First-principles data

When Pb7S2Se2Te3 (space group R-3m) is calculated with DFT (r2SCAN), the ΔHf is -0.60 eV atom⁻¹.
We ran DFT-LDA on AsCaClHg (space group R-3m) and found that its ΔHf is -1.44 eV atom⁻¹.
We ran AM05 on MgCd2Hg2Te5 (space group I-4m2) and found that its ΔHf is -0.39 eV atom⁻¹.
We ran rev-vdW-DF2 on SSe3SnW (space group P3m1) and found that its ΔHf is -0.22 eV atom⁻¹.
We ran DFT (PBEsol) on Ti4ZrN4 (space group I4/m) and found that its ΔHf is -1.78 eV atom⁻¹.
When Al3Au2Sc2Zn (space group P-4m2) is calculated with DFT (r2SCAN), the ΔHf is -0.51 eV atom⁻¹.
We ran DFT (r2SCAN) on Ga2LuN3 (space group Imm2) and found that its ΔHf is -0.94 eV atom⁻¹.
We ran DFT (PBEsol) on S4Se4Sn2WZr (space group P-1) and found that its ΔHf is -0.62 eV atom⁻¹.
We ran PET-MAD-S 1.6 (machine-learned potential) on TiTa2Ru (space group I4/mmm) and found that its ΔHf is -0.35 eV atom⁻¹.
We ran DFT (r2SCAN) on GePt2SnTi2 (space group R3m) and found that its ΔHf is -0.94 eV atom⁻¹.
We ran hybrid DFT (HSE06) on La3Mg2Ga (space group P-3m1) and found that its ΔHf is -0.32 eV atom⁻¹.
When AlIn2LuS6 (space group R3) is calculated with optB88-vdW, the ΔHf is -1.25 eV atom⁻¹.
We ran DFT-LDA on SrCaF4 (space group R-3m) (remark: doubtful: it includes the strain energy of another functional's geometry) and found that its ΔHf is -4.16 eV atom⁻¹.
When CoPtTaZn (space group I-4m2) is calculated with vdW-DF, the ΔHf is -0.42 eV atom⁻¹.
When Cd5S3Se2 (space group Immm) is calculated with MACE-MPA-0 (machine-learned potential), the ΔHf is -0.50 eV atom⁻¹.
When Cs2Li2SeTe (space group P4mm) is calculated with hybrid DFT (HSE06) (remark: doubtful: it includes the strain energy of another functional's geometry), the ΔHf is -1.23 eV atom⁻¹.
We ran DFT (PBEsol) on CaPd2Zn2 (space group I4/mmm) and found that its ΔHf is -0.50 eV atom⁻¹.
We ran RPA@r2SCAN on TaNbMo2 (space group F-43m) and found that its ΔHf is -0.08 eV atom⁻¹.
When Ge6PdPtSr2 (space group Amm2) is calculated with PET-OMAD-S (machine-learned potential), the ΔHf is -0.65 eV atom⁻¹.
Experiment gives FeGa3 (P42/mnm) a formation enthalpy of -99.2 kJ/mol (powder, 298 K, direct synthesis calorimetry). When FeGa3 (space group P42/mnm) is calculated with DFT (PBEsol), the ΔHf is -0.28 eV atom⁻¹.
When NbSe8Sn3 (space group P2/m) is calculated with r2SCAN+D3(BJ), the ΔHf is -0.54 eV atom⁻¹.
We ran r2SCAN+D3(BJ)-ATM on CdMg2S4Zn (space group Cm) (remark: doubtful: it includes the strain energy of another functional's geometry) and found that its ΔHf is -1.31 eV atom⁻¹.
We ran rev-vdW-DF2 on Al9NbTi2 (space group Fmmm) and found that its ΔHf is -0.41 eV atom⁻¹.
When Al2NbS8Ta (space group Immm) is calculated with SevenNet-l3i5 (machine-learned potential), the ΔHf is -0.82 eV atom⁻¹.